DFT results

* KMgH3 (space group Pm-3m), -1.5% uniaxial strain along [111]: PBEsol longitudinal wave velocity of the polycrystalline aggregate 6.915 km s⁻¹, transverse acoustic velocity v_T in polycrystalline form 4.422 km s⁻¹, Θ_D (elastic) 625.7 K
* zinc-blende aluminum antimonide: PBE longitudinal wave velocity of the polycrystalline aggregate 4.644 km s⁻¹, transverse acoustic velocity v_T in polycrystalline form 2.658 km s⁻¹, Θ_D (elastic) 282.1 K [experiment: longitudinal speed of sound 4.91 km/s, transverse speed of sound 2.84 km/s, Debye temperature 292 K (referred to 0 K)]
* fcc scandium dihydride: PET-OMAD-S (machine-learned potential) longitudinal wave velocity of the polycrystalline aggregate 7.654 km s⁻¹, transverse acoustic velocity v_T in polycrystalline form 4.439 km s⁻¹, Θ_D (elastic) 710.7 K
* ordered Ba0.75Sr0.25F2 (space group Pm-3m, No. 221): PBEsol longitudinal wave velocity of the polycrystalline aggregate 4.555 km s⁻¹, transverse acoustic velocity v_T in polycrystalline form 2.373 km s⁻¹, Θ_D (elastic) 299.6 K
* B4AsN3 (space group P-43m, No. 215): LDA longitudinal wave velocity of the polycrystalline aggregate 11.77 km s⁻¹, transverse acoustic velocity v_T in polycrystalline form 7.480 km s⁻¹, Θ_D (elastic) 1249 K
* MgZnSn (space group F-43m, No. 216): PET-OMAD-S (machine-learned potential) longitudinal wave velocity of the polycrystalline aggregate 3.926 km s⁻¹, transverse acoustic velocity v_T in polycrystalline form 2.003 km s⁻¹, Θ_D (elastic) 241.2 K
* LiGaGe (space group F-43m, No. 216): PET-OMAD-S (machine-learned potential) longitudinal wave velocity of the polycrystalline aggregate 4.637 km s⁻¹, transverse acoustic velocity v_T in polycrystalline form 2.776 km s⁻¹, Θ_D (elastic) 352.5 K
* MgGeN2 (magnesium germanium nitride) (space group R-3m, No. 166), -1.5% biaxial strain in the (0001) plane: PBEsol longitudinal wave velocity of the polycrystalline aggregate 8.899 km s⁻¹, transverse acoustic velocity v_T in polycrystalline form 5.459 km s⁻¹, Θ_D (elastic) 855.4 K
* c-boron nitride, -1.5% biaxial strain in the (001) plane: PBEsol longitudinal wave velocity of the polycrystalline aggregate 16.33 km s⁻¹, transverse acoustic velocity v_T in polycrystalline form 10.60 km s⁻¹, Θ_D (elastic) 1934 K [experiment: unstrained BN (zincblende, F-43m): longitudinal speed of sound 16420 m/s (orientational average, from measured elastic moduli), transverse speed of sound 10780 m/s (orientational average, from measured elastic moduli), Debye temperature 1700 K (derived from infrared spectrum, infrared spectroscopy)]
* rock-salt lithium fluoride: LDA longitudinal wave velocity of the polycrystalline aggregate 7.683 km s⁻¹, transverse acoustic velocity v_T in polycrystalline form 4.652 km s⁻¹, Θ_D (elastic) 782.6 K [experiment: longitudinal speed of sound 7.2 km/s (298 K), transverse speed of sound 4.285 km/s (rock salt, 297 K, adiabatic, Hill average from single-crystal constants, resonance), Debye temperature 730 K]
* MoRu2Al (space group Fm-3m): MACE-MPA-0 (machine-learned potential) longitudinal wave velocity of the polycrystalline aggregate 6.243 km s⁻¹, transverse acoustic velocity v_T in polycrystalline form 2.769 km s⁻¹, Θ_D (elastic) 383.4 K
* ordered In0.25Ga0.75Sb (space group P-43m, No. 215): PET-OMAD-S (machine-learned potential) longitudinal wave velocity of the polycrystalline aggregate 3.794 km s⁻¹, transverse acoustic velocity v_T in polycrystalline form 2.104 km s⁻¹, Θ_D (elastic) 224.6 K
* Li2ZrN2 (lithium zirconium nitride) (space group P-3m1, No. 164), +0.8% biaxial strain in the (0001) plane: PBEsol longitudinal wave velocity of the polycrystalline aggregate 8.147 km s⁻¹, transverse acoustic velocity v_T in polycrystalline form 5.164 km s⁻¹, Θ_D (elastic) 782.7 K
* NaCl-type barium selenide, +2% biaxial strain in the (001) plane: PBEsol longitudinal wave velocity of the polycrystalline aggregate 3.577 km s⁻¹, transverse acoustic velocity v_T in polycrystalline form 2.086 km s⁻¹, Θ_D (elastic) 207.7 K
* Sr2NH (space group R-3m), +1.2% uniaxial strain along [11-20]: PBEsol longitudinal wave velocity of the polycrystalline aggregate 4.553 km s⁻¹, transverse acoustic velocity v_T in polycrystalline form 2.763 km s⁻¹, Θ_D (elastic) 338.9 K
* B2 IrAl (space group Pm-3m, No. 221): PBE longitudinal wave velocity of the polycrystalline aggregate 5.131 km s⁻¹, transverse acoustic velocity v_T in polycrystalline form 2.596 km s⁻¹, Θ_D (elastic) 361.9 K
* CsCl-type ScZn: PET-OMAD-S (machine-learned potential) longitudinal wave velocity of the polycrystalline aggregate 5.046 km s⁻¹, transverse acoustic velocity v_T in polycrystalline form 2.843 km s⁻¹, Θ_D (elastic) 359.5 K
* cubic magnesium stannide: PBE (remark: doubtful: differences from other cells or methods may come from unequal k-meshes, smearings or other settings) longitudinal wave velocity of the polycrystalline aggregate 4.716 km s⁻¹, transverse acoustic velocity v_T in polycrystalline form 2.801 km s⁻¹, Θ_D (elastic) 310.8 K [experiment: Debye temperature 340 K (from elastic constants, from measured elastic constants)]
* ordered SrTe0.75S0.25 (space group Pm-3m, No. 221): PBEsol longitudinal wave velocity of the polycrystalline aggregate 3.876 km s⁻¹, transverse acoustic velocity v_T in polycrystalline form 2.260 km s⁻¹, Θ_D (elastic) 230.3 K
* B1 magnesium sulfide, +1.5% uniaxial strain along [110]: PBEsol longitudinal wave velocity of the polycrystalline aggregate 7.422 km s⁻¹, transverse acoustic velocity v_T in polycrystalline form 4.481 km s⁻¹, Θ_D (elastic) 567.8 K
* rock-salt ZrN (space group Fm-3m), at 2.5 GPa: PET-OMAD-S (machine-learned potential) longitudinal wave velocity of the polycrystalline aggregate 7.659 km s⁻¹, transverse acoustic velocity v_T in polycrystalline form 4.313 km s⁻¹, Θ_D (elastic) 630.1 K [experiment: ZrN (B1, Fm-3m) at ambient pressure: Debye temperature 515 K (calorimetric, computed per mole of metal atoms only, low-temperature specific heat)]
* L12 Pt3Sn (space group Pm-3m, No. 221): PET-OMAD-S (machine-learned potential) longitudinal wave velocity of the polycrystalline aggregate 3.967 km s⁻¹, transverse acoustic velocity v_T in polycrystalline form 1.831 km s⁻¹, Θ_D (elastic) 243.5 K
* zinc-blende ZnSe (space group F-43m, No. 216), +2% biaxial strain in the (001) plane: PBEsol longitudinal wave velocity of the polycrystalline aggregate 4.329 km s⁻¹, transverse acoustic velocity v_T in polycrystalline form 2.319 km s⁻¹, Θ_D (elastic) 272.5 K [experiment: unstrained ZnSe (F-43m): longitudinal speed of sound 4.27 km/s (298 K), transverse speed of sound 2.46 km/s, Debye temperature 278.5 K (from elastic constants, ultrasonic elastic constants at low temperature)]
* zinc-blende aluminum arsenide (space group F-43m, No. 216): PBEsol longitudinal wave velocity of the polycrystalline aggregate 5.815 km s⁻¹, transverse acoustic velocity v_T in polycrystalline form 3.267 km s⁻¹, Θ_D (elastic) 381.0 K [experiment: longitudinal speed of sound 5.7 km/s (approximate, derived from GaAs/AlAs superlattice line frequencies with elastic model, along growth axis, Raman folded acoustic phonons), Debye temperature 417 K (cubic, 300 K)]
* wurtzite zinc oxide, +1% biaxial strain in the (0001) plane: PBEsol longitudinal wave velocity of the polycrystalline aggregate 5.850 km s⁻¹, transverse acoustic velocity v_T in polycrystalline form 2.662 km s⁻¹, Θ_D (elastic) 391.3 K [experiment: unstrained ZnO (P63mc): longitudinal speed of sound 6340 m/s, transverse speed of sound 3 km/s; unstrained ZnO (wurtzite, P63mc): Debye temperature 415.8 K (single crystal, 293 K, from elastic constants, ultrasonic pulse)]
* L12 scandium trialuminide, at 15 GPa: PET-OMAD-S (machine-learned potential) longitudinal wave velocity of the polycrystalline aggregate 8.768 km s⁻¹, transverse acoustic velocity v_T in polycrystalline form 5.236 km s⁻¹, Θ_D (elastic) 704.2 K
* HfScN2 (space group P4/mmm, No. 123): PBEsol longitudinal wave velocity of the polycrystalline aggregate 7.401 km s⁻¹, transverse acoustic velocity v_T in polycrystalline form 4.517 km s⁻¹, Θ_D (elastic) 664.1 K
* ZnTe (space group F-43m), -1.5% biaxial strain in the (110) plane: PBEsol longitudinal wave velocity of the polycrystalline aggregate 3.889 km s⁻¹, transverse acoustic velocity v_T in polycrystalline form 2.035 km s⁻¹, Θ_D (elastic) 224.8 K [experiment: unstrained ZnTe (F-43m): longitudinal speed of sound 3.8 km/s (298 K); unstrained ZnTe (zincblende, F-43m): Debye temperature 223 K (from elastic constants, low-temperature limit)]
* PdAsS (space group P2_13, No. 198): PET-OMAD-S (machine-learned potential) longitudinal wave velocity of the polycrystalline aggregate 4.936 km s⁻¹, transverse acoustic velocity v_T in polycrystalline form 2.480 km s⁻¹, Θ_D (elastic) 319.6 K
* Sc3PbSe4 (space group Pm-3m, No. 221): PBEsol longitudinal wave velocity of the polycrystalline aggregate 4.512 km s⁻¹, transverse acoustic velocity v_T in polycrystalline form 2.436 km s⁻¹, Θ_D (elastic) 288.8 K
* rock-salt lead selenide, at 8 GPa: PBE longitudinal wave velocity of the polycrystalline aggregate 3.732 km s⁻¹, transverse acoustic velocity v_T in polycrystalline form 1.945 km s⁻¹, Θ_D (elastic) 217.9 K [experiment: PbSe (Fm-3m) at ambient pressure: longitudinal speed of sound 3200 m/s, or 3.2 km/s (300 K, ultrasonic pulse-echo), transverse speed of sound 1750 m/s (300 K, ultrasonic pulse-echo), Debye temperature 156 K (0 K)]
* Sc4SN3 (space group Pm-3m, No. 221): PBE longitudinal wave velocity of the polycrystalline aggregate 8.988 km s⁻¹, transverse acoustic velocity v_T in polycrystalline form 5.510 km s⁻¹, Θ_D (elastic) 769.5 K